Calculated properties

rocksaline MgMoN2 | AM05 | volume per atom: 9.7 Å³ per atom; vs experiment: volume = 9.68 Å³/atom (298 K, diffraction)
cubic VW [#221] | PBEsol | volume per atom: 14.2 Å³ per atom
cubic GaAl3N4 [#215] | B3LYP | computed min. direct gap: 5.302 eV; vs experiment: GaAl3N4 (alloy, P63mc): band gap = 5.2 eV (film, doped, 295 K, photoluminescence)
Sr2NiO3 [Immm] | optPBE-vdW | volume per atom: 14.6 Å³ per atom
hexagonal HfZrSbN [#187] | BLYP | computed band gap: 0.00 eV
D022 VAl3 [I4/mmm], +1.6% uniaxial strain along [100] | PBEsol | lowest optical-branch frequency at the BZ center (negative for an imaginary mode): 219.6 cm⁻¹
Pb5S3Se2 [C2/m] | PBEsol (remark: without LO-TO splitting) | highest-frequency Γ mode without LO–TO splitting: 203 cm⁻¹
MgCd3Te4 [P3m1], +2% uniaxial strain along [1-100] | PBEsol | lowest optical-branch frequency at the BZ center (negative for an imaginary mode): 23.03 cm⁻¹
cubic TiAu2Cd [#225] | PBEsol | formation energy per atom: -0.35 eV atom⁻¹
tetragonal WNi8 [#139] | LDA | DOS within ~0.2 eV of EF: 1.147 states/eV per atom
monoclinic In4Al3P6Sb [#8] | r2SCAN+rVV10 (remark: doubtful: it includes the strain energy of another functional's geometry) | formation energy per atom: -0.44 eV atom⁻¹
monoclinic Ag2InGaGeO6 [#5] | PBEsol | bulk modulus K: 108 GPa
monoclinic Y5ScSe3S3 [#8] | PET-OMat-S (machine-learned potential) | bulk modulus K: 82 GPa
orthorhombic Bi2SiO5 [#36], (100) plane strained biaxially by -1.5% | HSE06 | computed min. direct gap: 4.211 eV
tetragonal AlGaSb2 [#115] | r²SCAN | volume per atom: 29.2 Å³ per atom
tetragonal NaCdPSe4 [#82] | PBEsol (remark: without LO-TO splitting) | highest-frequency Γ mode without LO–TO splitting: 426 cm⁻¹